Simulation summary

D019 Co3Mo was studied in r2SCAN+SOC, where its density of states within about 0.2 eV of the Fermi level equals 0.645 states/eV per atom, its largest spin moment on one atom equals 0.802 μB and its largest orbital moment on one atom, in size equals 0.023 μB. Ge7C (Cm) was studied in rVV10, where its density of states within about 0.2 eV of the Fermi level equals 0.135 states/eV per atom. Within HSE06, Al5PtRu4 (P4/mmm, #123) is found to have a density of states within about 0.2 eV of the Fermi level of 0.410 states/eV per atom, a shear modulus (Hill average) of 108.7 GPa, a Young's modulus (Hill average) of 280.0 GPa, an elastic constant C11 of 333.0 GPa, an elastic constant C12 of 185.1 GPa and an elastic constant C13 of 139.7 GPa. Ag2GeSSe2 (Imm2, #44) was studied in r2SCAN+SOC, where its density of states within about 0.2 eV of the Fermi level equals 0.140 states/eV per atom. Cu2CaBaSi2 (P-3m1, #164) was studied in HISS, where its density of states within about 0.2 eV of the Fermi level equals 0.557 states/eV per atom. Within r2SCAN, Ga2Au2ScY (P-3m1, #164) is found to have a density of states within about 0.2 eV of the Fermi level of 0.345 states/eV per atom, a Drude plasma energy (mean over directions) of 4.300 eV, a Drude plasma energy (in the basal plane) of 4.391 eV, a Drude plasma energy (along c) of 4.111 eV, a resistivity times mean free path, ρλ (mean over directions) of 18.29 10⁻¹⁶ Ω m² and a resistivity times mean free path, ρλ (in the basal plane) of 19.09 10⁻¹⁶ Ω m². Within PBEsol, Zn2AgMg (I4/mmm, #139) is found to have a density of states within about 0.2 eV of the Fermi level of 0.252 states/eV per atom, a mean Fermi velocity of 10.45 10⁵ m/s, a shear modulus (Hill average) of 28.16 GPa, a Young's modulus (Hill average) of 75.67 GPa, an elastic constant C11 of 103.0 GPa and an elastic constant C12 of 69.75 GPa. TaN2F4 (P-1, #2) was studied in HSE12s, where its density of states within about 0.2 eV of the Fermi level equals 0.684 states/eV per atom. Within LDA, CoFeRe (P3m1, #156) is found to have a density of states within about 0.2 eV of the Fermi level of 1.522 states/eV per atom, a mean Fermi velocity of 2.774 10⁵ m/s, a spin polarisation near the Fermi level of -9.26 % and a largest spin moment on one atom of 1.418 μB. Within HISS, BaPtSn2Si (I4mm) is found to have a density of states within about 0.2 eV of the Fermi level of 0.241 states/eV per atom. Ag3Pt (Pm-3m, #221) was studied in r2SCAN, where its density of states within about 0.2 eV of the Fermi level equals 0.291 states/eV per atom and its mean Fermi velocity equals 9.814 10⁵ m/s. BaSi2 (P6/mmm, #191) (uniaxial [11-20] strain of +1%, laterally clamped) was studied in r2SCAN, where its density of states within about 0.2 eV of the Fermi level equals 0.593 states/eV per atom, its mean Fermi velocity equals 5.844 10⁵ m/s, its energy relative to the unstrained cell equals 0.591 meV/atom and its uniaxial stress, positive in tension equals 0.537 GPa. CaYCdAg (F-43m) was studied in PBEsol, where its density of states within about 0.2 eV of the Fermi level equals 0.714 states/eV per atom, its mean Fermi velocity equals 4.682 10⁵ m/s, its shear modulus (Hill average) equals 24.72 GPa, its Young's modulus (Hill average) equals 64.40 GPa, its elastic constant C11 equals 74.77 GPa and its elastic constant C12 equals 44.19 GPa. Experiment gives unstrained Al (Fm-3m) a plasma energy of 12.3 eV (Drude fit to optical data) and a product of resistivity and mean free path of 7.6 10⁻¹⁶ Ω m² (single crystal, by Fuchs' model, residual resistivity against thickness). Within PBEsol, Al (Fm-3m, #225) (applied [001]–[110] shear of +2.25%) is found to have a density of states within about 0.2 eV of the Fermi level of 0.386 states/eV per atom, a mean Fermi velocity of 14.78 10⁵ m/s, a Drude plasma energy (mean over directions) of 12.38 eV, a resistivity times mean free path, ρλ (mean over directions) of 5.141 10⁻¹⁶ Ω m², an energy relative to the unstrained cell of 1.185 meV/atom and a shear stress of 1.111 GPa. Within r2SCAN, PdIn2 (P4/nmm) is found to have a density of states within about 0.2 eV of the Fermi level of 0.249 states/eV per atom, a Drude plasma energy (mean over directions) of 6.009 eV, a Drude plasma energy (in the basal plane) of 6.875 eV, a Drude plasma energy (along c) of 3.716 eV, a resistivity times mean free path, ρλ (mean over directions) of 15.55 10⁻¹⁶ Ω m² and a resistivity times mean free path, ρλ (in the basal plane) of 12.29 10⁻¹⁶ Ω m². Within r2SCAN, BiTe (Fm-3m, #225) (constrained to the InTe lattice) is found to have a density of states within about 0.2 eV of the Fermi level of 0.671 states/eV per atom and a mean Fermi velocity of 13.38 10⁵ m/s. Ga6HfSc (P4/mmm, #123) was studied in vdW-DF2 (remark: doubtful), where its density of states within about 0.2 eV of the Fermi level equals 0.385 states/eV per atom. RuVO4 (Cmmm, #65) (constrained to the TaRuO4 lattice) was studied in HSE06, where its density of states within about 0.2 eV of the Fermi level equals 0.057 states/eV per atom, its spin polarisation near the Fermi level equals -99.99 % and its largest spin moment on one atom equals 1.449 μB. ScPb (Cmcm) was studied in HSE06, where its density of states within about 0.2 eV of the Fermi level equals 0.439 states/eV per atom and its mean Fermi velocity equals 5.484 10⁵ m/s. A15 Cr3Si ((111)-plane biaxial strain: -3%) was studied in PBEsol, where its density of states within about 0.2 eV of the Fermi level equals 0.632 states/eV per atom, its energy relative to the unstrained cell equals 34.93 meV/atom and its mean in-plane stress, positive in tension equals -17.60 GPa. Li7Ni (Fm-3m, #225) (constrained to the NiAg7 lattice) was studied in r2SCAN, where its density of states within about 0.2 eV of the Fermi level equals 0.405 states/eV per atom and its largest spin moment on one atom equals 0.056 μB. Ru4AlTa (F-43m, #216) was studied in mBEEF, where its density of states within about 0.2 eV of the Fermi level equals 1.030 states/eV per atom. TaRhRuCu (F-43m) was studied in HSE06, where its density of states within about 0.2 eV of the Fermi level equals 0.515 states/eV per atom, its mean Fermi velocity equals 5.227 10⁵ m/s, its shear modulus (Hill average) equals 88.00 GPa, its Young's modulus (Hill average) equals 236.2 GPa, its elastic constant C11 equals 315.3 GPa and its elastic constant C12 equals 216.8 GPa. CrNb5 (Cmmm, #65) was studied in AM05, where its density of states within about 0.2 eV of the Fermi level equals 1.255 states/eV per atom.